Computed values

## Ti3O3N2 [Cmcm], (100) surface
r²SCAN+rVV10 results
surface energy per unit area: 1.25 J/m2

## alpha-GeSe
HSE06, on the structure from r²SCAN+D4 results
HSE06 electronic dielectric constant: 11.76

## ordered BeTe0.5Se0.5 [I-42d]
Boltzmann equation in r²SCAN+rVV10 results
wave-like tunneling fraction of the lattice thermal conductivity at room temperature from the Boltzmann transport equation with r2SCAN: 0.45 %
κ_L,max/κ_L,min at room temperature (r2SCAN, BTE): 1.01
lattice thermal conductivity along the least conductive direction at room temperature (BTE, r2SCAN): 44.26 W/m-K
mean relative phonon linewidth at room temperature (BTE, r2SCAN): 0.25 %
isotropically averaged lattice contribution to the thermal conductivity at room temperature (vdW-corrected r2SCAN): 44.43 W/m-K

## clinopyroxene NaScGe2O6
r2SCAN meta-GGA results
magnetization M: 0.00 μB per atom

## HfMn2 [P63/mmc]
r2SCAN meta-GGA results
mean atomic volume: 15.8 Å³/atom
lab value: volume 14.79 Å³/atom (diffraction)

## Co4Ni7Cu [P-3m1], (01-14) slab
r2SCAN meta-GGA results
vacuum work function: 4.96 eV

## InAlTe3 [Cc]
r2SCAN meta-GGA results
ε_∞ (r2SCAN): 7.95

## CdSc8S4 [I4/m]
r2SCAN meta-GGA results
mean atomic volume: 20.7 Å³/atom

## Hf3SnO8 [P1], (001) slab
r²SCAN+rVV10 results
surface energy per unit area: 1.73 J/m2

## NbV2B6 [P6/mmm]
r2SCAN meta-GGA results
shear modulus G: 238 GPa
Young's modulus of elasticity: 563 GPa

## Cs2Li2TiO4 [P-1]
Boltzmann transport at a constant relaxation time (r²SCAN's bands fitted to HSE06's, with spin-orbit coupling) results
hole transport effective mass at 600 K and a carrier density of 10²¹ cm⁻³: 8.38 m0
Seebeck coefficient at 600 K and a hole concentration of 10²¹ cm⁻³ in the constant relaxation time approximation: 182 μV/K
n-type power factor anisotropy at 600 K (best-axis peak over worst-axis value at the same doping): 3.2
ratio of the maximum p-type power factor along the best axis to the worst-axis power factor at the same carrier concentration and 600 K: 3.2
n-type Fermi surface complexity factor N_v*K* (10²¹ cm⁻³, 600 K): 0.4
p-type Fermi surface complexity factor N_v*K* (10²¹ cm⁻³, 600 K): 0.3

## Ni5SnAs2 [Cmcm]
r2SCAN meta-GGA results
mean atomic volume: 13.0 Å³/atom